First-principles data

Ag2Sc2TeSe3 (space group Fmm2), fixed Ag2In2TeSe3 cell / r²SCAN / shear modulus (Hill average) 8.34 GPa / Young's modulus (Hill average) 23.56 GPa / Poisson's ratio (Hill average) 0.413 / longitudinal speed of sound in a polycrystal 3.452 km/s / transverse speed of sound in a polycrystal 1.328 km/s
BaBSiH (space group P3m1) / PET-OMat-S (machine-learned potential) / shear modulus (Hill average) 54.90 GPa / Young's modulus (Hill average) 125.2 GPa / elastic constant C11 140.8 GPa / elastic constant C12 5.27 GPa / elastic constant C13 34.40 GPa / elastic constant C33 94.01 GPa
ScNbSiGe (space group Pmc21) / SevenNet-l3i5 (machine-learned potential) / shear modulus (Hill average) 57.92 GPa / Young's modulus (Hill average) 153.2 GPa
WMoTe4 (space group P-6m2) / LDA / shear modulus (Hill average) 38.99 GPa / Young's modulus (Hill average) 91.36 GPa / elastic constant C11 147.3 GPa / elastic constant C12 30.59 GPa / elastic constant C13 14.52 GPa
Na2Ba3Sr3 (space group R3m) / SevenNet-0 (machine-learned potential) / shear modulus (Hill average) 6.49 GPa / Young's modulus (Hill average) 17.48 GPa / elastic constant C11 29.25 GPa / elastic constant C12 14.75 GPa / elastic constant C13 13.03 GPa / elastic constant C33 31.03 GPa
cubic PbZrO3 (space group Pm-3m) / PBEsol / shear modulus (Hill average) 82.28 GPa / Young's modulus (Hill average) 212.5 GPa / elastic constant C11 325.9 GPa / elastic constant C12 91.51 GPa / elastic constant C44 64.72 GPa; vs measured: C11 212.3 GPa (cubic perovskite, single crystal, paraelectric phase, about 151 K above the antiferroelectric transition, Brillouin light scattering), C44 62.6 GPa (cubic perovskite, single crystal, paraelectric phase, close to the antiferroelectric transition temperature, Brillouin light scattering)
KNaSb2O6 (space group R3) / SevenNet-0 (machine-learned potential) / shear modulus (Hill average) 26.53 GPa / Young's modulus (Hill average) 64.65 GPa / elastic constant C11 157.8 GPa / elastic constant C12 67.07 GPa / elastic constant C13 4.78 GPa / elastic constant C33 24.82 GPa
WMoS2Te2 (space group P-6m2) / rVV10 / shear modulus (Hill average) 29.44 GPa / Young's modulus (Hill average) 73.76 GPa / elastic constant C11 152.0 GPa / elastic constant C12 54.33 GPa / elastic constant C13 13.45 GPa / elastic constant C33 54.45 GPa
AlW7 (space group P2/m) / PET-MAD-S 1.6 (machine-learned potential) / shear modulus (Hill average) 121.2 GPa / Young's modulus (Hill average) 308.4 GPa / Poisson's ratio (Hill average) 0.272 / longitudinal speed of sound in a polycrystal 4.733 km/s / transverse speed of sound in a polycrystal 2.647 km/s / elastic Debye temperature 349.9 K
Ag3SbO3 (space group I-43m) / SevenNet-l3i5 (machine-learned potential) / shear modulus (Hill average) 8.52 GPa / Young's modulus (Hill average) 24.34 GPa / elastic constant C11 65.55 GPa / elastic constant C12 52.74 GPa / elastic constant C44 10.31 GPa / Poisson's ratio (Hill average) 0.429
HfPtS4 (space group P2/m) / optB88-vdW / shear modulus (Hill average) 22.98 GPa / Young's modulus (Hill average) 57.83 GPa / Poisson's ratio (Hill average) 0.258
wurtzite InSb (space group P63mc) / PBE (remark: doubtful) / shear modulus (Hill average) 18.53 GPa / Young's modulus (Hill average) 47.55 GPa / elastic constant C11 63.16 GPa / elastic constant C12 27.20 GPa / elastic constant C13 18.10 GPa / elastic constant C33 75.30 GPa; vs measured: InSb (F-43m): shear modulus 22.1 GPa (isotropic average of measured elastic constants); InSb (zincblende, F-43m): Young's modulus 61.9 GPa (isotropic polycrystal average)
Al / SevenNet-0 (machine-learned potential) / shear modulus (Hill average) 22.22 GPa / Young's modulus (Hill average) 61.06 GPa / elastic constant C11 107.2 GPa / elastic constant C12 67.45 GPa / elastic constant C44 23.96 GPa / Poisson's ratio (Hill average) 0.374; vs measured: shear modulus 24.5 GPa, Young's modulus 68.9 GPa (wire), C11 108 GPa (fcc), C12 62 GPa (fcc), C44 28 GPa (fcc, single crystal, 300 K, literature measurements), Poisson's ratio 0.345 (293 K, isotropic aggregate)
ZnTeO4 (space group F-43m) / PBEsol / shear modulus (Hill average) 7.14 GPa / Young's modulus (Hill average) 20.66 GPa / elastic constant C11 68.70 GPa / elastic constant C12 62.02 GPa / elastic constant C44 11.80 GPa / Poisson's ratio (Hill average) 0.446
SrIn2SbP (space group P63mc) / MACE-MPA-0 (machine-learned potential) / shear modulus (Hill average) 19.58 GPa / Young's modulus (Hill average) 50.33 GPa / elastic constant C11 63.58 GPa / elastic constant C12 22.87 GPa / elastic constant C13 29.67 GPa / elastic constant C33 60.11 GPa
Na2NbBiO6 (space group R-3) / MACE-MPA-0 (machine-learned potential) / shear modulus (Hill average) 49.24 GPa / Young's modulus (Hill average) 129.6 GPa / elastic constant C11 216.4 GPa / elastic constant C12 74.51 GPa / elastic constant C13 77.41 GPa / elastic constant C33 173.4 GPa
InGaB2N4 (space group P-42m) / SevenNet-l3i5+D3(BJ) (machine-learned potential) / shear modulus (Hill average) 111.8 GPa / Young's modulus (Hill average) 285.0 GPa / elastic constant C11 296.5 GPa / elastic constant C12 149.8 GPa / elastic constant C13 158.2 GPa / elastic constant C33 390.1 GPa
Ba2ZrPbO6 (space group P4/mmm) / LDA / shear modulus (Hill average) 86.50 GPa / Young's modulus (Hill average) 218.7 GPa / elastic constant C11 267.3 GPa / elastic constant C12 114.2 GPa / elastic constant C13 82.54 GPa
HfPdSi2 (space group Pmma) / SevenNet-l3i5 (machine-learned potential) / shear modulus (Hill average) 40.10 GPa / Young's modulus (Hill average) 108.1 GPa / Poisson's ratio (Hill average) 0.348 / longitudinal speed of sound in a polycrystal 4.489 km/s / transverse speed of sound in a polycrystal 2.165 km/s / elastic Debye temperature 284.3 K
MoSSe (space group P3m1) / rev-vdW-DF2 / shear modulus (Hill average) 32.39 GPa / Young's modulus (Hill average) 79.89 GPa / elastic constant C11 179.4 GPa / elastic constant C12 8.23 GPa / elastic constant C13 29.18 GPa / elastic constant C33 42.84 GPa
SiGe (space group Pm) / LDA / shear modulus (Hill average) 60.16 GPa / Young's modulus (Hill average) 146.2 GPa / Poisson's ratio (Hill average) 0.215 / Vickers hardness (empirical estimate) 9.084 GPa / longitudinal speed of sound in a polycrystal 6.390 km/s
TaP (space group I41md) / r²SCAN / shear modulus (Hill average) 126.0 GPa / Young's modulus (Hill average) 316.2 GPa / elastic constant C11 376.1 GPa / elastic constant C12 168.6 GPa / elastic constant C13 137.1 GPa / elastic constant C33 311.1 GPa
Hf2Si2PI (space group P4mm) / PET-OMat-S (machine-learned potential) / shear modulus (Hill average) 51.30 GPa / Young's modulus (Hill average) 126.8 GPa / elastic constant C11 191.2 GPa / elastic constant C12 50.73 GPa / elastic constant C13 55.81 GPa / elastic constant C33 78.74 GPa
Sn4Se3S (space group Pm-3m), fixed Pb4Se3S cell / PBE / shear modulus (Hill average) 24.44 GPa / Young's modulus (Hill average) 59.64 GPa / elastic constant C11 83.99 GPa / elastic constant C12 11.24 GPa / elastic constant C44 18.64 GPa / Poisson's ratio (Hill average) 0.220